DFT results

We ran PBEsol on UCo6Ge6 (P6/mmm) and found that its volume is 13.1 Å³/atom.
When alpha-AuTi is calculated with BEEF-vdW, the volume is 17.4 Å³/atom. Experimentally, AuTi (Pm-3m) has a volume of 17.23 Å³/atom (diffraction).
When Ni$_{3}$B$_{2}$ (Immm) (+1% uniaxial strain along [001]) is calculated with PBEsol, the volume is 8.4 Å³/atom.
When dry ice (carbon dioxide) (-1.5% uniaxial strain along [110]) is calculated with PET-OMat-S+D3(BJ) (machine-learned potential), the volume is 15.2 Å³/atom. In the lab, unstrained CO2 (Pa-3) shows a volume of 14.82 Å³/atom (150 K, diffraction).
When IrSbTe (P2$_{1}$3) (+2% biaxial strain in the (111) plane) is calculated with PBEsol, the volume is 22.4 Å³/atom.
When Ta$_{2}$FeBa$_{3}$O$_{9}$ (P$\bar{3}$m1) (-1.5% biaxial strain in the (0001) plane) is calculated with r2SCAN, the volume is 13.4 Å³/atom.
When Al$_{3}$Ga$_{4}$SbAs$_{6}$ (R3m) is calculated with MACE-MPA-0 (machine-learned potential), the volume is 24.4 Å³/atom.
When Pd$_{4}$Au (Immm) is calculated with HSE06 (remark: doubtful: it relaxed to a cell whose proportions differ from the given one's by over 8%), the volume is 15.5 Å³/atom.
When Ge$_{6}$Si$_{5}$C$_{3}$ (Cm) is calculated with r2SCAN, the volume is 16.6 Å³/atom.
When Al$_{4}$Pt$_{2}$V (R$\bar{3}$m) (+3% uniaxial strain along [1-100]) is calculated with r2SCAN (remark: not the ground state), the volume is 15.7 Å³/atom.
When ScFeC2 (Amm2) is calculated with PBEsol, the volume is 10.2 Å³/atom.
When magnesium acetylide (I4/mmm) is calculated with PET-OMAD-S (machine-learned potential), the volume is 12.0 Å³/atom.
When NiV$_{4}$InSe$_{8}$ (F$\bar{4}$3m) is calculated with r2SCAN (remark: doubtful), the volume is 21.1 Å³/atom.
We ran r2SCAN on tetragonal YNbO4 (I41/a) (-2% biaxial strain in the (001) plane) and found that its volume is 12.0 Å³/atom. Experiment gives unstrained YNbO4 (C2/c) a volume of 12.36 Å³/atom (diffraction).
When Hg$_{3}$SSe$_{2}$ (P3m1) is calculated with PBEsol, the volume is 27.8 Å³/atom.
We ran r2SCAN+D3(BJ) on zirconium triselenide (P2$_{1}$/m) (-0.8% uniaxial strain along [001]) and found that its volume is 23.8 Å³/atom. As measured, unstrained ZrSe3 (P21/m) has a volume of 23.89 Å³/atom (diffraction).
We ran r2SCAN on Cu$_{2}$Co$_{5}$Cr (I4/mmm) (remark: doubtful) and found that its volume is 11.2 Å³/atom.
We ran PBEsol on In$_{6}$N$_{4}$PAs (P3m1) and found that its volume is 18.8 Å³/atom.
When Pd$_{2}$Yb (Fd$\bar{3}$m) is calculated with TPSS, the volume is 18.1 Å³/atom.
When MoCdF$_{6}$ (R$\bar{3}$) (-0.8% biaxial strain in the (0001) plane) is calculated with r2SCAN, the volume is 14.6 Å³/atom.
When Pb$_{4}$Ni$_{3}$Pt$_{2}$ (P3m1) is calculated with HSE06, the volume is 18.8 Å³/atom.
We ran PET-MAD-S 1.6 (machine-learned potential) on SrAuBi (P4/nmm) and found that its volume is 30.2 Å³/atom. Experimentally, SrAuBi (P63/mmc) has a volume of 28.80 Å³/atom (diffraction).
We ran r2SCAN-L on Cr$_{3}$V$_{2}$ (I4/mmm) (-2% biaxial strain in the (001) plane) and found that its volume is 11.7 Å³/atom.
We ran PBEsol on Sr3Sn2O7 (Cmcm) and found that its volume is 14.1 Å³/atom. Measurements on Sr3Sn2O7 (Cmcm) find a volume of 14.12 Å³/atom (diffraction).
When AlCs$_{2}$F$_{6}$ (P$\bar{3}$m1) (at 15 GPa) is calculated with r2SCAN, the volume is 13.3 Å³/atom.
We ran rev-vdW-DF2 on NbNO2F6 (C2/m) (at 1 GPa) and found that its volume is 13.0 Å³/atom.
When Pt$_{3}$CoNb$_{4}$Si$_{4}$ (Pm) is calculated with PBEsol, the volume is 14.5 Å³/atom.
We ran PET-OMat-S (machine-learned potential) on SnGe$_{4}$Si$_{7}$ (Cm) (-1% biaxial strain in the (010) plane) and found that its volume is 22.3 Å³/atom.
We ran LDA on FeW$_{2}$B$_{2}$ (P4/mbm) (+1% uniaxial strain along [001]) and found that its volume is 10.1 Å³/atom.
We ran HSE06 on grumiplucite (Bi$_{2}$HgS$_{4}$) and found that its volume is 26.6 Å³/atom. In experiments on Bi2HgS4 (C2/m), the volume is 25.32 Å³/atom (diffraction).
When Co$_{3}$WSi$_{5}$ (I$\bar{4}$m2) (+1.6% biaxial strain in the (001) plane) is calculated with HSE06, the volume is 13.2 Å³/atom.
We ran MS0 on WGe2 (I4/mmm) and found that its volume is 14.9 Å³/atom.